First-principles data

Ge1 Si3 (space group P3m1, #156)
functional: PET-OMat-S (machine-learned potential)
volume: 21 A^3/atom

LaBiIn2O6 (space group P-6m2)
functional: HSE06 hybrid DFT
volume: 15 A^3/atom

Au2In2Sb (space group P-3m1), -1% biaxial strain in the (0001) plane
functional: r2SCAN meta-GGA
volume: 24 A^3/atom

hexagonal strontium nickelate (space group P6_3/mmc, #194)
functional: r2SCAN meta-GGA
volume: 12 A^3/atom

Nb1 Ta1 W6 (space group Amm2, #38)
functional: r2SCAN meta-GGA
volume: 16 A^3/atom

Cu9 Ge1 Zn2 (space group P4/mmm, #123)
functional: HISS
volume: 12 A^3/atom

Co1 Cu1 Nb1 (space group P6_3/mmc, #194)
functional: AM05
volume: 13 A^3/atom

Co3 V1 (space group Pm-3m, #221), +2.4% (001) biaxial strain
functional: DFT (PBEsol)
volume: 11 A^3/atom
measured: unstrained Co3 V1 (P6/mmm): volume 11.21 Å³/atom (diffraction)

tantalum digermanide (space group I4/mmm, #139)
functional: HSE06 hybrid DFT
volume: 16 A^3/atom
measured: TaGe2 (P6222): volume 15.79 Å³/atom (diffraction)

MgZrCo2 (space group Fm-3m)
functional: WC
volume: 14 A^3/atom

Hf5C4P (space group Immm)
functional: MACE-MPA-0 (machine-learned potential)
volume: 14 A^3/atom

TeP2O6F2 (space group P-3), +2% biaxial strain in the (0001) plane
functional: r2SCAN+D3(BJ)
volume: 14 A^3/atom

Ba2NdRuO6 (space group Fm-3m)
functional: r2SCAN meta-GGA
remark: doubtful: the cell isn't fully relaxed
volume: 15 A^3/atom

Ge2 S1 Se1 (space group Pmc2_1, #26)
functional: r2SCAN+rVV10
volume: 22 A^3/atom

Al3 Ru7 (space group C2/m, #12)
functional: r2SCAN meta-GGA
volume: 14 A^3/atom

In1 Ir7 (space group Fm-3m, #225)
functional: SevenNet-0 (machine-learned potential)
volume: 15 A^3/atom